Task: estimate the BLYP result for inyoite (CaB3O3(OH)5·4H2O).
Answer: polycrystalline shear modulus G 14.3 GPa, isotropic modulus of elasticity E 35.1 GPa, ν_iso 0.227, C11 51.0 GPa, C12 10.5 GPa and C13 12.1 GPa

Task: estimate the rev-vdW-DF2 result for FeOCl [Pmmn, No. 59].
Answer: polycrystalline shear modulus G 24.2 GPa, isotropic modulus of elasticity E 60.3 GPa, ν_iso 0.243, C11 126 GPa, C12 52.1 GPa and C13 14.6 GPa

Experiment gives Cr2O3 (R-3c) a shear modulus of 123.2 GPa (α-Al2O3 type (trigonal), single crystal, 293 K, Hill average, ultrasonic pulse), a Young's modulus of 283 GPa (bulk oxide), a Poisson's ratio of 0.276 (α-Al2O3 type (trigonal), single crystal, 293 K, Hill average, ultrasonic pulse), a C11 of 374 GPa (eskolaite, 298 K), a C12 of 148 GPa (eskolaite, 298 K) and a C13 of 175 GPa (eskolaite, 298 K).
Task: estimate the BEEF-vdW result for alpha-Cr2O3.
Answer: polycrystalline shear modulus G 102 GPa, isotropic modulus of elasticity E 260 GPa, ν_iso 0.280, C11 309 GPa, C12 123 GPa and C13 152 GPa

Experimentally, SrTiO3 (Pm-3m) has a shear modulus of 115 GPa, a Young's modulus of 285 GPa, a Poisson's ratio of 0.24, a C11 of 316 GPa (cubic, single crystal, 298 K, adiabatic) and a C12 of 104 GPa (cubic perovskite, resonant ultrasound spectroscopy).
Task: estimate the vdW-DF-cx result for cubic SrTiO3 [Pm-3m, No. 221].
Answer: polycrystalline shear modulus G 119 GPa, isotropic modulus of elasticity E 293 GPa, ν_iso 0.234, C11 347 GPa, C12 102 GPa and C13 102 GPa

Task: estimate the DFT-r2SCAN result for cubic RbBH4 [F-43m, No. 216].
Answer: polycrystalline shear modulus G 8.61 GPa, isotropic modulus of elasticity E 21.4 GPa, ν_iso 0.245, C11 34.2 GPa, C12 3.9 GPa and C13 3.9 GPa

Measurements on OsB2 (Pmmn) find a Young's modulus of 410 GPa.
Q: What does r2SCANh give for orthorhombic OsB2 [Pmmn]?
A: The polycrystalline shear modulus G is 185 GPa, the isotropic modulus of elasticity E is 468 GPa, the ν_iso is 0.266, the C11 is 596 GPa, the C12 is 180 GPa and the C13 is 131 GPa.

In experiments on Zn (P63/mmc), the shear modulus is 38 GPa, the Young's modulus is 96.5 GPa (hcp), the Poisson's ratio is 0.25 (hcp), the C11 is 161 GPa (hcp, single crystal, 298 K), the C12 is 36 GPa (hexagonal, single crystal) and the C13 is 50.1 GPa (hcp, single crystal, 298 K).
Task: estimate the revPBE+D3 result for hcp Zn [P63/mmc, No. 194].
Answer: polycrystalline shear modulus G 51.1 GPa, isotropic modulus of elasticity E 129 GPa, ν_iso 0.262, C11 204 GPa, C12 53.6 GPa and C13 67.6 GPa

As measured, Ta4AlC3 (P63/mmc) has a shear modulus of 132 GPa (β, 413 MAX phase), a Young's modulus of 324 GPa (β, 413 MAX phase) and a Poisson's ratio of 0.23 (β).
Task: estimate the optB88-vdW result for Ta4AlC3 MAX phase.
Answer: polycrystalline shear modulus G 149 GPa, isotropic modulus of elasticity E 370 GPa, ν_iso 0.239, C11 438 GPa, C12 148 GPa and C13 147 GPa

Q: What does PBE0 give for monoclinic Cu2GeS3 [Cc, No. 9]?
A: The polycrystalline shear modulus G is 35.4 GPa, the isotropic modulus of elasticity E is 91.7 GPa, the ν_iso is 0.295, the C11 is 131 GPa, the C12 is 48.8 GPa and the C13 is 41.3 GPa.

In experiments on CaSnO3 (Pnma), the shear modulus is 89.3 GPa (powder, ultrasonic interferometry).
Q: What does DFT-HSE06 give for CaSnO3 [Pnma]?
A: The polycrystalline shear modulus G is 90.3 GPa, the isotropic modulus of elasticity E is 230 GPa, the ν_iso is 0.271, the C11 is 306 GPa, the C12 is 103 GPa and the C13 is 119 GPa.

When EuTiO3 (Pm-3m) is measured, the Young's modulus is 280 GPa (from the resonant ultrasound elastic moduli of Li et al.), the C11 is 307.2 GPa (cubic perovskite, single crystal, 288 K, resonant ultrasound spectroscopy) and the C12 is 107.1 GPa (at 288 K, by resonant ultrasound spectroscopy, on a single crystal).
Task: estimate the r2SCAN0 result for cubic perovskite EuTiO3.
Answer: polycrystalline shear modulus G 131 GPa, isotropic modulus of elasticity E 324 GPa, ν_iso 0.241, C11 385 GPa, C12 121 GPa and C13 121 GPa

Q: What does r2SCAN+D4 give for CeRhAs [Pnma, No. 62]?
A: The polycrystalline shear modulus G is 33.6 GPa, the isotropic modulus of elasticity E is 91.2 GPa, the ν_iso is 0.358, the C11 is 112 GPa, the C12 is 56.6 GPa and the C13 is 77.3 GPa.